Computed values

PBE run on orthoferrite SmFeO3 finished: formation energy = -2.37 eV/atom; vs measured: formation enthalpy -1367 kJ/mol (compiled experimental thermochemistry)
r2SCAN+rVV10 run on K3Ta2AsSe11 [Cc] finished: formation energy = -0.84 eV/atom
r2SCAN run on cubic CoSe2 finished: formation energy = -0.33 eV/atom; vs measured: formation enthalpy -0.3645 eV/atom (298.15 K, selected mean of calorimetric and electrochemical cell values)
PBE run on magnesite (MgCO3) [R-3c] finished: formation energy = -2.03 eV/atom; vs measured: formation enthalpy -266 kcal/mol, or -2.31 eV/atom (298 K)
r2SCAN, corrected for spin-orbit coupling run on TlAgSe2 [P-31m] finished: formation energy = 0.06 eV/atom
MS2 run on NaInO2 [R-3m] finished: formation energy = -1.68 eV/atom
optB86b-vdW run on Li2ZnGe [F-43m] finished: formation energy = -0.34 eV/atom
r2SCAN+rVV10, corrected for spin-orbit coupling run on FeB-type HfSi [Pnma] finished: formation energy = -0.89 eV/atom; vs measured: formation enthalpy -142 kJ/mol (298 K)
HSE06 run on LiSrAl3N4 [P-1] finished: formation energy = -1.24 eV/atom
BEEF-vdW run on Tl3PS4 [Pnma] finished: formation energy = -0.48 eV/atom
HSE06+D3 run on B20 RuGe [P213] finished: formation energy = -0.55 eV/atom
PBE+U run on cubic NiO finished: formation energy = -1.18 eV/atom; vs measured: formation enthalpy -239.7 kJ/mol, or -1.242 eV/atom (298.15 K)
HSEsol run on cubic CdF2 finished: formation energy = -2.32 eV/atom; vs measured: formation enthalpy -700 kJ/mol (298 K, thermochemical tables)
MS2 run on Ga2Sn2S5 [Pna21] finished: formation energy = -0.64 eV/atom
HSE06 run on Ca2MgSi2O7 [P-421m] finished: formation energy = -3.08 eV/atom; vs measured: formation enthalpy -3864.8 kJ/mol, or -3.338 eV/atom (akermanite, 298.15 K)
HSEsol run on RbPb2Br5 [I4/mcm] finished: formation energy = -1.24 eV/atom